DFT results

Mg3Pd3In (R-3m); DFT (PBEsol); volume per atom: 17.9 A^3/atom
AuK2Cs2Cl3 (P4/mmm); DFT (r2SCAN); volume per atom: 39.3 A^3/atom
stannic selenide (R-3m), at p = 4.5 GPa; rVV10; volume per atom: 24.9 A^3/atom [experiment: SnSe2 (P-3m1) at ambient pressure: volume = 25.64 Å³/atom (diffraction)]
Sc2GeSb2Te7 (P-3m1), -1% biaxial strain in the (0001) plane; SCAN+rVV10; volume per atom: 30.4 A^3/atom
InPtTi (P6_3/mmc); TM; volume per atom: 17.1 A^3/atom
AgPtY2 (Amm2); DFT (r2SCAN); volume per atom: 23.2 A^3/atom
Ti5C2N3 (P-6m2); DFT (r2SCAN); volume per atom: 10.1 A^3/atom
AlInNa2Se4 (I-4); DFT (PBEsol); volume per atom: 27.8 A^3/atom
Ca2Pt2Ga (C2/m); DFT (PBEsol); volume per atom: 20.7 A^3/atom
La2Mg3Ba (P4/mmm); MS0; volume per atom: 34.0 A^3/atom
BiInO2 (R-3m); hybrid DFT (HSE06); volume per atom: 16.6 A^3/atom
BiLi4RbCsSb (Pmm2), at p = 2 GPa; DFT (r2SCAN); volume per atom: 28.7 A^3/atom
InIr3V2 (P4/mmm); hybrid DFT (HSE06); volume per atom: 14.5 A^3/atom
LuHCl (R-3m); rVV10; volume per atom: 17.2 A^3/atom
Al4PAs2Sb (I-4); GFN1-xTB (tight binding); volume per atom: 22.3 A^3/atom
Cu2Mg2Ba3As4 (P-3m1); hybrid DFT (HSE06); volume per atom: 26.1 A^3/atom
PtTa4 (Fmmm); HISS; volume per atom: 17.4 A^3/atom
CaO (F-43m); AFQMC; volume per atom: 17.9 A^3/atom [experiment: CaO (Fm-3m): volume = 13.97 Å³/atom (293 K, diffraction)]
CuAg3Cl4 (I-42m), (100) plane strained biaxially by +2.4%; r2SCAN+rVV10; volume per atom: 24.0 A^3/atom
CdPd3 (R-3m); hybrid DFT (HSE06); volume per atom: 16.0 A^3/atom
NiRuAl2 (I-4m2); rVV10; volume per atom: 13.4 A^3/atom
Mn2Ge (P63/mmc), +1% biaxial strain in the (0001) plane; SevenNet-0 (machine-learned potential); volume per atom: 13.0 A^3/atom
AlCuNi2 (I-4m2); BLYP; volume per atom: 12.3 A^3/atom
ZnAsS3 (C2/m); DFT-LDA; volume per atom: 19.6 A^3/atom
HgTl2SiSe4 (I-42m); MACE-MPA-0 (machine-learned potential); volume per atom: 29.5 A^3/atom
silicon(IV) oxide (Ibam); rigid-ion Morse (force field); volume per atom: 12.1 A^3/atom [experiment: SiO2 (P3221): volume = 12.54 Å³/atom (diffraction)]
Mg2GeSiN4 (I-4); DFT (r2SCAN); volume per atom: 11.1 A^3/atom
VGe (P213); TM; volume per atom: 14.0 A^3/atom
W3NbCN3 (Amm2); MACE-MPA-0 (machine-learned potential); volume per atom: 10.2 A^3/atom
Zn6SeTe5 (P3m1); hybrid DFT (HSE06); volume per atom: 28.0 A^3/atom
GaZnRhMg (F-43m); DFT (PBEsol); volume per atom: 14.5 A^3/atom
BiLaLi2Se4 (P2/m); PET-MAD-S 1.6+D3(BJ) (machine-learned potential); volume per atom: 24.3 A^3/atom